HfZr2VN4 in P-6m2, hexagonal / DFT (r2SCAN) / electrical resistivity at 300 K: 87.2 μΩ·cm
TaW2Nb2 in I4/mmm / PBEsol+SOC (remark: doubtful: it includes the strain energy of another functional's geometry) / ΔH_f: -0.04 eV atom⁻¹
BaAg2SnO4 in I222, orthorhombic / SevenNet-0 (machine-learned potential) / G_VRH: 17.73 GPa / VRH Young's modulus: 48.20 GPa / Poisson's ratio ν_H in the Hill approximation: 0.359 / polycrystalline longitudinal sound velocity: 3.534 km/s / S-wave velocity of the polycrystalline material: 1.657 km/s / θ_D from elastic constants: 215.1 K
Sr2LuAgF8 in I4/mmm / PET-MAD-S 1.6+D3(BJ) (machine-learned potential) / elastic stiffness c44: 35.29 GPa / Poisson's ratio ν_H in the Hill approximation: 0.305 / polycrystalline longitudinal sound velocity: 4.825 km/s / S-wave velocity of the polycrystalline material: 2.557 km/s / θ_D from elastic constants: 346.8 K
ordered As2Se1.5Te1.5 in Cm, monoclinic, -3% biaxial strain parallel to (100), zero out-of-plane strain / rVV10 / lowest zone-center optical phonon frequency (negative if imaginary): 36.41 cm-1
SrPbCu2P2 in P-3m1, trigonal / hybrid DFT (HSE06) / computed band-gap energy: 0.00 eV
CsLaO2 in P6_3/mmc, hexagonal / DFT (PBEsol) (remark: without LO-TO splitting) / highest Γ-point phonon frequency: 422 cm-1
Pb4MgSe2Te3 in R3m, rhombohedral / DFT (PBEsol) / ΔH_f: -0.53 eV atom⁻¹
LiAlO2 (lithium aluminate) in R-3m, rhombohedral / SOGGA / ΔH_f: -2.52 eV atom⁻¹; vs experiment: LiAlO2 (phase not stated): formation enthalpy -284.5 kcal/mol
ordered Ba0.8Sr0.2Te in R-3m, rhombohedral, +3.6% [0001] uniaxial strain / B3PW91 / computed smallest direct gap: 3.190 eV
H (hydrogen) in I4/mmm, tetragonal / HSE06+D3 / computed band-gap energy: 10.44 eV; vs experiment: H2 (P63/mmc): band gap 14.5 eV (vacuum-ultraviolet absorption)
HfTi3Mo2Pt2 in I4mm, tetragonal, +2.4% biaxial strain parallel to (110), zero out-of-plane strain / vdW-DF2 / DOS within ~0.2 eV of E_F: 0.709 states/eV per atom / strain energy: 19.33 meV atom⁻¹ / mean biaxial stress (tension positive): 7.403 GPa
MgLa2 in Cmcm, orthorhombic / r2SCAN+D3(BJ) / DOS within ~0.2 eV of E_F: 1.109 states/eV per atom
TiSnSe4 in C2/m, monoclinic, +2.4% equibiaxial strain in (100) / DFT (LDA) / average volume per atom: 23.0 Å³/atom
TiAlNb2O8 in C222, orthorhombic / vdW-DF2 / DOS within ~0.4 eV of E_F: 0.609 states/eV per atom
CsKSn2O3 in C2 / MACE-MPA-0+D3(BJ) (machine-learned potential) / ΔH_f: -1.61 eV atom⁻¹
wurtzite cadmium telluride in P6_3mc, hexagonal / hybrid DFT (HSE06) (remark: without LO-TO splitting) / highest Γ-point phonon frequency: 141 cm-1; vs experiment: CdTe (F-43m): highest zone-centre phonon 141 cm⁻¹ (Raman scattering)
ordered In0.5Ga0.5N in P3m1, trigonal, uniaxially strained by -3% along [0001], zero transverse strain / GW (G0W0 from PBEsol) / computed smallest direct gap: 1.342 eV; vs experiment: In0.5Ga0.5N (alloy, wurtzite, P63mc): band gap 1.75 eV (film, 295 K, optical absorption)
Co3Ga in I4/mmm, tetragonal / hybrid DFT (HSE06) (remark: doubtful) / average volume per atom: 12.3 Å³/atom
CaMgGe in F-43m / evGW0@r2SCAN / computed smallest direct gap: 1.934 eV
NbOsSb in F-43m, cubic / DFT (PBEsol) / G_VRH: 76.08 GPa / VRH Young's modulus: 202.6 GPa / elastic stiffness c11: 299.4 GPa / elastic stiffness c12: 151.3 GPa / elastic stiffness c44: 77.49 GPa
Zr4NiCu in P4/mmm / EAM (force field) / elastic stiffness c44: 68.87 GPa / Poisson's ratio ν_H in the Hill approximation: 0.337 / polycrystalline longitudinal sound velocity: 4.725 km/s / S-wave velocity of the polycrystalline material: 2.342 km/s / θ_D from elastic constants: 297.2 K
CsRb2SbF6 in R3 / HSE06+BSE / E_b (lowest direct exciton): 1.814 eV / E_X (lowest bright state): 3.959 eV / refractive index n at 589 nm with electron-hole interaction: 1.648
CuAu-type NiPt / LDA (VWN) / total magnetic moment per atom: 0.45 μ_B/atom; vs experiment: NiPt (disordered, Fm-3m): saturation moment per atom 0.25 μB (disordered, vibrating sample magnetometer)